Simulation summary

An atomically thin sheet of Sn$_{2}$Ge$_{2}$Se$_{5}$S$_{3}$ (ε$_{biax}$ = +1.2% in plane) was studied in PBEsol, where its average nearest-neighbor distance ⟨d$_{NN}$⟩ equals 2.521 Å, its out-of-plane distance between the outermost atoms equals 3.092 Å, its min. S–1NN distance equals 2.436 Å and its longest S bond length in the first coordination shell equals 2.591 Å.

TaVO$_{5}$ (space group Pm) (under an applied pressure of 6 GPa) was studied in PBEsol, where its longest O bond length in the first coordination shell equals 2.062 Å and its volume change equals -6.530 %.

Within PET-OMat-S (machine-learned potential), Ru2Co2Cu3Al7 (space group P4mm) (+0.8% biaxial strain in the (001) plane) is found to have a strain energy per atom of 0.924 meV/atom and a mean in-plane stress (negative in compression) of 1.484 GPa.

Within rev-vdW-DF2, cubic Na$_{3}$SbS$_{4}$ is found to have an atomic volume of 23.0 Å³ per atom. In experiments on Na3SbS4 (P-421c), the volume is 23.39 Å³/atom (diffraction).

NdLaCo$_{10}$ (space group Pmmm) was studied in PBE, where its total magnetic moment per atom equals 1.40 μB/atom.

Within LDA, Ge2Si (space group Imm2) is found to have a calculated minimum direct energy gap of 1.041 eV.

Within PBEsol, ScYGaN3 (space group Cm) is found to have a ρ$_{calc}$ of 4.906 g cm⁻³, an average nearest-neighbor distance ⟨d$_{NN}$⟩ of 2.046 Å, a cell length a of 11.81 Å, a unit-cell parameter b of 3.531 Å, a lattice parameter c of 7.990 Å and an angle β between the conventional lattice vectors a and c of 93.40 deg.

Within PBEsol, LaCN$_{2}$Cl (space group P2$_{1}$/m) (biaxially strained by +4.5% in the (001) plane) is found to have a cell length a of 5.547 Å, a unit-cell parameter b of 4.164 Å, a lattice parameter c of 7.207 Å, a ρ$_{calc}$ of 4.350 g cm⁻³, an average nearest-neighbor distance ⟨d$_{NN}$⟩ of 1.847 Å and a min. La–1NN distance of 2.520 Å. Measurements on LaCN2Cl (P21/m) find a = 5.33, b = 4.03, c = 7.545 Å (single crystal, 293 K, single-crystal X-ray diffraction, on the paper's own axes).

Cs$_{2}$TiCl$_{3}$Br$_{3}$ (space group R3m) (under an applied pressure of 4.5 GPa) was studied in PBEsol, where its atomic volume equals 25.9 Å³ per atom.

Within PBEsol, chalcopyrite CuTlSe$_{2}$ (biaxially strained by -0.75% in the (110) plane) is found to have an atomic volume of 25.0 Å³ per atom. Experimentally, unstrained CuTlSe2 (I-42d) has a volume of 24.81 Å³/atom (diffraction).

Zr$_{2}$GeSiS$_{2}$ (space group P$\bar{4}$m2) ((001) biaxial strain, ε$_{∥}$ = +1.6%, ε$_{⊥}$ = 0) was studied in BLYP, where its strain energy per atom equals 7.230 meV/atom and its mean in-plane stress (negative in compression) equals 3.872 GPa.

Within LDA, C15 ScAl$_{2}$ is found to have an atomic volume of 17.3 Å³ per atom.